{"compound": "Pt3Cu2 intermetallic", "space_group": "R-3m", "method": "HSEsol", "lowest optical-branch frequency at the BZ center (negative for an imaginary mode) [cm⁻¹]": 45.25}
{"compound": "ZrPdSn", "space_group": "F-43m", "system": "-1% biaxial strain in the (111) plane", "method": "SCAN0", "average volume per atom [Å³ per atom]": 20.7, "observed": "unstrained ZrPdSn (F-43m): volume 21.05 Å³/atom (diffraction)"}
{"compound": "AgGaSn intermetallic", "space_group": "Fmmm", "method": "BLYP", "remark": "doubtful: it includes the strain energy of another functional's geometry", "enthalpy of formation [eV/atom]": 0.18}
{"compound": "copper zinc aluminum sulfide CuZn2AlS4", "space_group": "I-4", "method": "PET-OMAD-S (machine-learned potential)", "average volume per atom [Å³ per atom]": 18.6}
{"compound": "SbBr3", "space_group": "P-1", "system": "P = 3 GPa", "method": "TPSSh", "theoretical min. direct gap [eV]": 2.578}
{"compound": "In2GaAlSe4", "space_group": "C2", "method": "DFT (LDA)", "theoretical min. direct gap [eV]": 1.187}
{"compound": "BaSrCrTaO6", "space_group": "F-43m", "system": "at 4 GPa", "method": "DFT-PBEsol", "remark": "not the ground state", "average volume per atom [Å³ per atom]": 12.2}
{"compound": "Mn3HgSe2Te2", "space_group": "P3m1", "method": "DFT (r2SCAN)", "remark": "not the ground state; without LO-TO splitting", "highest-frequency Γ mode without LO–TO splitting [cm⁻¹]": 222}
{"compound": "ZnCu3 intermetallic", "space_group": "Fm-3m", "method": "DFT (LDA)", "electronic density of states near the Fermi level (within about 0.2 eV) [states/eV per atom]": 0.291, "⟨v_F⟩ [10⁵ m/s]": 11.68}
{"compound": "ZrCoZn intermetallic", "space_group": "Cmcm", "system": "uniaxial strain ∥ [001]: -0.8%", "method": "MACE-MPA-0 (machine-learned potential)", "remark": "without LO-TO splitting", "highest-frequency Γ mode without LO–TO splitting [cm⁻¹]": 238}
{"compound": "Ti2TaRh intermetallic", "space_group": "P4/mmm", "method": "DFT-PBEsol", "bulk resistivity at room temperature [μΩ-cm]": 32.7}
{"compound": "MgRhGa intermetallic", "space_group": "P-62m", "method": "TM", "remark": "doubtful: it includes the strain energy of another functional's geometry", "enthalpy of formation [eV/atom]": -0.46}
{"compound": "barium zinc aluminum silicide BaZnAlSi2", "space_group": "I-4m2", "method": "vdW-DF3-opt1", "remark": "doubtful: it includes the strain energy of another functional's geometry", "enthalpy of formation [eV/atom]": -0.31}
{"compound": "Ti6BSb2", "space_group": "P-62m", "method": "OFR2", "average volume per atom [Å³ per atom]": 16.4}
{"compound": "rubidium indium oxide RbInO2", "space_group": "R-3m", "method": "DFT-PBEsol", "VRH shear modulus G [GPa]": 48.37, "Hill-averaged Young's modulus [GPa]": 124.0, "elastic tensor component C11 [GPa]": 175.4, "elastic tensor component C12 [GPa]": 71.40, "elastic tensor component C13 [GPa]": 47.96}
{"compound": "ordered In0.75Ga0.25Se0.5S0.5", "space_group": "R3m", "system": "uniaxial strain ∥ [11-20]: -1.5%", "method": "r2SCAN+D3(BJ)", "remark": "without LO-TO splitting", "highest-frequency Γ mode without LO–TO splitting [cm⁻¹]": 296}
{"compound": "ordered Hf0.5Ti1.5CN", "space_group": "Pmmm", "method": "rev-vdW-DF2", "remark": "doubtful: it includes the strain energy of another functional's geometry", "enthalpy of formation [eV/atom]": -1.53}
{"compound": "indium gallium nitride In2GaN3", "space_group": "Imm2", "method": "DFT (LDA)", "average volume per atom [Å³ per atom]": 13.7}
{"compound": "zinc oxide ZnO", "space_group": "R3m", "method": "PET-OMAD-S (machine-learned potential)", "remark": "without LO-TO splitting", "highest-frequency Γ mode without LO–TO splitting [cm⁻¹]": 530, "observed": "ZnO (P63mc): highest zone-centre phonon 551.7 cm⁻¹ (single crystal, 10 K, inelastic neutron scattering)"}
{"compound": "TiAuB", "space_group": "Cmcm", "method": "LDA (VWN)", "electronic density of states near the Fermi level (within about 0.2 eV) [states/eV per atom]": 0.371}
{"compound": "barium iron lead oxide Ba3Fe2PbO9", "space_group": "P-3m1", "method": "PET-OMat-S (machine-learned potential)", "remark": "not the ground state", "lowest optical-branch frequency at the BZ center (negative for an imaginary mode) [cm⁻¹]": 94.38}
{"compound": "strontium gold phosphide Sr2AuP", "space_group": "R-3m", "method": "PET-MAD-S 1.6 (machine-learned potential)", "average volume per atom [Å³ per atom]": 31.5}
{"compound": "ordered Cs0.5Na0.5LiTe", "space_group": "P4mm", "method": "DFT (r2SCAN)", "enthalpy of formation [eV/atom]": -1.20}
{"compound": "NaNb3O8", "space_group": "C2/c", "method": "MACE-MPA-0 (machine-learned potential)", "lowest optical-branch frequency at the BZ center (negative for an imaginary mode) [cm⁻¹]": 65.57}
{"compound": "Sc4AlGa3", "space_group": "Cm", "method": "PET-OMat-S (machine-learned potential)", "VRH shear modulus G [GPa]": 30.89, "Hill-averaged Young's modulus [GPa]": 79.90, "Γ-point frequency of the computational cell's topmost phonon branch [cm⁻¹]": 328.8, "Poisson's ratio ν_H in the Hill approximation": 0.293, "longitudinal sound speed in the polycrystalline material [km s⁻¹]": 4.955, "polycrystalline transverse sound velocity [km s⁻¹]": 2.679}
{"compound": "GeSi2", "space_group": "Imma", "system": "at 4 GPa", "method": "DFT-PBEsol", "average volume per atom [Å³ per atom]": 20.0}
{"compound": "GePb3C3Sn", "space_group": "Cm", "method": "PET-OMat-S (machine-learned potential)", "B_0 [GPa]": 70}
{"compound": "LaHI2", "space_group": "R3m", "method": "r2SCAN+D3(BJ)", "conduction-band effective mass [m_0]": 1.39}
{"compound": "Pt5Au intermetallic", "space_group": "P4/mmm", "system": "P = 5 GPa", "method": "TM", "average volume per atom [Å³ per atom]": 15.1}
{"compound": "Ni3Ge", "space_group": "P63/mmc", "method": "BEEF-vdW", "electronic density of states near the Fermi level (within about 0.2 eV) [states/eV per atom]": 0.686}
{"compound": "Pt3IrSi2", "space_group": "P-4m2", "method": "AM05", "enthalpy of formation [eV/atom]": -0.77}
{"compound": "ScAg3As2O8", "space_group": "C2/m", "system": "uniaxial strain ∥ [010]: +1%", "method": "TM", "average volume per atom [Å³ per atom]": 13.4}